Crystal	Space group	Method	V/N [Å³ per atom]	measured
diamond-cubic germanium	-	LDA	22	volume = 22.64 Å³/atom (298 K, diffraction)
Na2Ga3	I4/mmm	LDA	22	-
α-alumina	-	PBE+rVV10L	9	volume = 8.50 Å³/atom (diffraction)
PtPdSi2	No. 11	GGA-PBEsol	15	-
GaAl2PSb2	No. 8	GGA-PBEsol	26	-
PdNiGeSi	No. 25	GGA-PBEsol	13	-
Nb2MoReS8	No. 25	rev-vdW-DF2	18	-
ScAlGa	No. 74	r²SCAN	17	-
In2AlGa3N6	No. 8	PET-OMat-S+D3(BJ) (machine-learned potential)	13	-
NaCl-type tin selenide	-	GGA-PBEsol	26	volume = 27.27 Å³/atom (diffraction)
BP (boron phosphide)	No. 225	GGA-PBE	10	BP (F-43m): volume = 11.68 Å³/atom (diffraction)
Ba2TiSnO6	Fm-3m	GGA-PBE	14	-
KLaMg2O4	No. 123	GGA-PBEsol	14	-
CdHg2Te3	No. 44	Stillinger-Weber (force field)	34	-
KLaAl8	C2/m	GGA-PBE	22	-
NiCuAl2	No. 123	LDA	12	-